First-principles data

Task: estimate the mTASK result for ordered Zn$_{0.5}$Mg$_{0.5}$Se$_{0.25}$Te$_{0.75}$ (#160) (+1% uniaxial strain along [11-20]).
Answer: computed smallest direct gap 3.046 eV

Q: What does HISS+SOC give for PbHg$_{2}$ZnTe$_{4}$ (#115)?
A: The computed smallest direct gap is 1.202 eV and the hole mass (harmonic mean over directions) is 0.584 m_e.

Task: estimate the DFT (PBEsol) result for WAlO$_{4}$ (#12) (+1.5% shear strain between [100] and [010]).
Answer: computed smallest direct gap 1.125 eV

Q: What does DFT-LDA give for Be2CuInTe4 (I-42m)?
A: The computed smallest direct gap is 1.166 eV.

Q: What does GW (G0W0 from HSE06) give for AlB$_{2}$N$_{3}$ (#119) (at 12 GPa)?
A: The computed smallest direct gap is 5.643 eV.

Q: What does DFT-LDA give for LuTlS$_{2}$ (#166) (on the lattice of LaTlS2)?
A: The computed smallest direct gap is 1.443 eV.

Q: What does HSE06+D3(BJ) give for N3SO2F (Cc) (at 0.5 GPa)?
A: The computed smallest direct gap is 6.333 eV.

Task: estimate the r2SCAN+rVV10 result for krypton dichloride (KrCl$_{2}$) (#136) (remark: doubtful).
Answer: computed smallest direct gap 3.262 eV

Q: What does HSE06 hybrid DFT give for Na$_{3}$InI$_{2}$Cl$_{4}$ (#2) (+3% biaxial strain in the (001) plane, other dimensions held)?
A: The computed smallest direct gap is 3.081 eV, the energy relative to the unstrained cell is 5.671 meV/atom and the mean in-plane stress, positive in tension is 0.919 GPa.

Q: What does r2SCAN meta-GGA give for CdHgS2 (Pmc21) (on the lattice of MgHgS2)?
A: The computed smallest direct gap is 0.797 eV.

Task: estimate the GLLB-SC result for CN (Pnnm) (+1% uniaxial strain along [010], other dimensions held).
Answer: computed smallest direct gap 6.138 eV

Q: What does r2SCAN meta-GGA give for ordered BeSnP$_{1.5}$As$_{0.5}$ (#5) (+1.2% biaxial strain in the (001) plane)?
A: The computed smallest direct gap is 1.260 eV.

Q: What does HISS give for W2TiMoTe8 (P-6m2) (+1.5% uniaxial strain along [11-20], other dimensions held) (remark: doubtful)?
A: The computed smallest direct gap is 1.036 eV.

Q: What does WC give for AlBN$_{2}$ (#26) (-2.4% biaxial strain in the (100) plane)?
A: The computed smallest direct gap is 4.622 eV.

Q: What does TASK give for MgZnCd2Te4 (Cm) (-1.5% biaxial strain in the (010) plane)?
A: The computed smallest direct gap is 2.372 eV.

Q: What does DD-RSH-CAM give for HfThCl$_{8}$ (#119) (+1.5% biaxial strain in the (110) plane)?
A: The computed smallest direct gap is 5.923 eV.

Q: What does GW (G0W0 from r2SCAN) give for SnGe$_{2}$S$_{6}$ (#15) (on the lattice of SnGe2Se6)?
A: The computed smallest direct gap is 3.162 eV.

Q: What does HSE06 hybrid DFT give for GaAl$_{2}$Sb$_{3}$ (#156)?
A: The computed smallest direct gap is 1.195 eV.

Q: What does GW (G0W0 from HSE06) give for ordered Sc$_{0.5}$Al$_{0.5}$N (#115) (+2% biaxial strain in the (001) plane)?
A: The computed smallest direct gap is 4.655 eV.

Task: estimate the HSE06+D3(BJ) result for TeSe$_{3}$O$_{8}$ (#40) (-2% uniaxial strain along [010]).
Answer: computed smallest direct gap 4.879 eV, energy relative to the unstrained cell 0.596 meV/atom and uniaxial stress, positive in tension -0.658 GPa

Q: What does HSE06 hybrid DFT give for strontium pyrotantalate (Sr$_{2}$Ta$_{2}$O$_{7}$) (#12) (on the lattice of Ca2Ta2O7)?
A: The computed smallest direct gap is 6.197 eV.
Experiment gives unstrained Sr2Ta2O7 (Cmcm) a band gap of 4.55 eV (powder).

Q: What does optB88-vdW give for AgCuAl$_{2}$Te$_{4}$ (#82)?
A: The computed smallest direct gap is 0.986 eV.

Task: estimate the optB86b-vdW result for lithium metahafnate (Li$_{2}$HfO$_{3}$) (#65).
Answer: computed smallest direct gap 4.623 eV

Task: estimate the HSE06 hybrid DFT result for ordered Cd$_{0.8}$Zn$_{0.2}$O (#79).
Answer: computed smallest direct gap 2.224 eV
In the lab, Cd0.8Zn0.2O (alloy, Fm-3m) shows an optical gap of 2.52 eV (film, Optical gap).